Calculated properties

r2SCAN gives neodymium scandate (Pnma, orthorhombic) (remark: 4f levels left out) a calculated E_gap of 4.91 eV. Experimentally, NdScO3 (Pnma) has a band gap of 5.52 eV (film, ellipsometry).
HSE06 gives Ti7PdGe16O48 (P2, monoclinic) a calculated E_gap of 3.54 eV.
HSE06 predicts that Rb2ZnSnO4 (C2221) has a calculated E_gap of 3.62 eV.
r²SCANh predicts that copper(I) sulfide (P4_32_12, tetragonal) has a calculated E_gap of 1.55 eV. Experimentally, Cu2S (chalcocite, P21/c) has a band gap of 1.2 eV (direct).
r²SCAN+rVV10 predicts that Cs2HgSe (Fm-3m) has a calculated E_gap of 2.02 eV.
HSEsol gives Cs2AgInCl6 double perovskite (Fm-3m) a calculated E_gap of 2.33 eV.
HSE06 predicts that BeCu16Y7O32 (P1, triclinic) has a calculated E_gap of 1.78 eV.
PBE0 predicts that Mo11Ta12CuO48 (C2, monoclinic) has a calculated E_gap of 1.97 eV.
HSE06 predicts that Mn3Lu2O6 (P-1, triclinic) has a calculated E_gap of 2.89 eV.
HSE06 predicts that RbKY2Ti2Sn2O12 (P21) has a calculated E_gap of 4.03 eV.
HSE06 gives Al2TeO6 (P321, trigonal) a calculated E_gap of 5.26 eV.
HSE06 gives AlGaCu2O4 (R-3m, rhombohedral) a calculated E_gap of 2.88 eV. In experiments on CuAl0.5Ga0.5O2 (alloy, R-3m), the band gap is 2.84 eV (optical absorption).
r2SCAN predicts that WKO3F (P321, trigonal) has a calculated E_gap of 2.98 eV.
HSE06 gives NaY11Zr3TcO24 (P1) a calculated E_gap of 2.20 eV.
HSE06 gives NiMg2B6 (Pbam, orthorhombic) a calculated E_gap of 0.00 eV.
an optimally tuned hybrid with spin-orbit coupling gives RbTlSn2O3 (P213) a calculated E_gap of 2.70 eV.
HSE06 predicts that Ba5Ge4S3 (P2_1/m, monoclinic) has a calculated E_gap of 1.26 eV.
r²SCAN+rVV10 predicts that H6O12N4 (P-1, triclinic) has a calculated E_gap of 3.09 eV.
HSE06 predicts that Sn2Zr (Fddd, orthorhombic) has a calculated E_gap of 0.00 eV.
HSE06 gives Mo2HgCaO8 (I-4, tetragonal) a calculated E_gap of 3.29 eV.
HSE06 predicts that brannerite-type zinc metavanadate (C2/m, monoclinic) has a calculated E_gap of 3.79 eV. Experimentally, ZnV2O6 (C2/m) has a band gap of 2.09 eV (powder, diffuse reflectance).
HSE06 gives SrMn3GaAl7Te16 (P1) a calculated E_gap of 1.85 eV.
r2SCAN predicts that BiY2SbO7 (C222_1, orthorhombic) has a calculated E_gap of 3.23 eV.
r²SCAN+rVV10 predicts that Cd3I5 (P3m1, trigonal) has a calculated E_gap of 2.15 eV.
HSE06 gives Mg2Pt2SnO6(OH)4 (R-3) a calculated E_gap of 3.87 eV.
DD-r²SCANH with spin-orbit coupling predicts that AgYBaSe3 (Cmcm, orthorhombic) has a calculated E_gap of 2.40 eV.
HSE06+D3 predicts that CuBiOI2 (P4/nmm, tetragonal) has a calculated E_gap of 1.06 eV.
HSE06 predicts that Sn2MgCa2Li2Te6 (R3m, rhombohedral) has a calculated E_gap of 1.27 eV.
an optimally tuned hybrid with spin-orbit coupling predicts that CaC3H3Br2 (P-3, trigonal) has a calculated E_gap of 4.65 eV.
HSE06 predicts that alpha-VBiPbO5 has a calculated E_gap of 3.87 eV.
HSE06 predicts that MgZnN2H4F2 (P2_1, monoclinic) has a calculated E_gap of 4.84 eV.
r²SCANh predicts that Li2BaSrSb2 (P-3m1) has a calculated E_gap of 1.44 eV.